{"formula": "tetragonal C1 Se2", "sg": "P42/mnm, tetragonal", "case": "at 6 GPa", "xc": "LDA", "volume [Å3/atom]": 20.1}
{"formula": "orthorhombic Au1 Si2", "sg": "Pbca, orthorhombic", "xc": "r2SCAN", "volume [Å3/atom]": 17.5}
{"formula": "UMo4Al8", "sg": "I4/mmm", "xc": "PBEsol", "volume [Å3/atom]": 16.6}
{"formula": "tetragonal Ge1 O8 Zr3", "sg": "I-42m, tetragonal", "xc": "HSE06", "volume [Å3/atom]": 10.9, "expt.": "volume = 10.91 Å³/atom (diffraction)"}
{"formula": "N", "sg": "Pa-3", "xc": "r2SCAN+D3(BJ)", "volume [Å3/atom]": 19.7}
{"formula": "tetragonal Hg1 Mg1 S4 Zn2", "sg": "I-4, tetragonal", "xc": "HSE06", "volume [Å3/atom]": 22.0}
{"formula": "hexagonal Mg6 Sr1 Zn4", "sg": "P-6m2, hexagonal", "xc": "r2SCAN+rVV10+SOC", "volume [Å3/atom]": 20.9}
{"formula": "hexagonal Ca1 Ir1 O3", "sg": "P6322, hexagonal", "case": "+1.5% biaxial strain in the (0001) plane", "xc": "PBEsol", "volume [Å3/atom]": 13.7, "expt.": "unstrained Ca1 Ir1 O3 (Cmcm): volume = 11.31 Å³/atom (293 K, diffraction)"}
{"formula": "cubic Si1 Ti3", "sg": "Fm-3m, cubic", "xc": "LDA", "remark": "doubtful", "volume [Å3/atom]": 14.6}
{"formula": "cubic Mo1 Rh1 Ti2", "sg": "Fm-3m, cubic", "xc": "r2SCAN", "volume [Å3/atom]": 15.0}
{"formula": "orthorhombic B3 In1 N4", "sg": "Amm2, orthorhombic", "xc": "GFN1-xTB (tight binding)", "remark": "doubtful: it relaxed to a cell whose proportions differ from the given one's by over 8%", "volume [Å3/atom]": 11.9}
{"formula": "hexagonal Co1 La5 Pb3", "sg": "P63/mcm, hexagonal", "xc": "PBE", "volume [Å3/atom]": 32.1}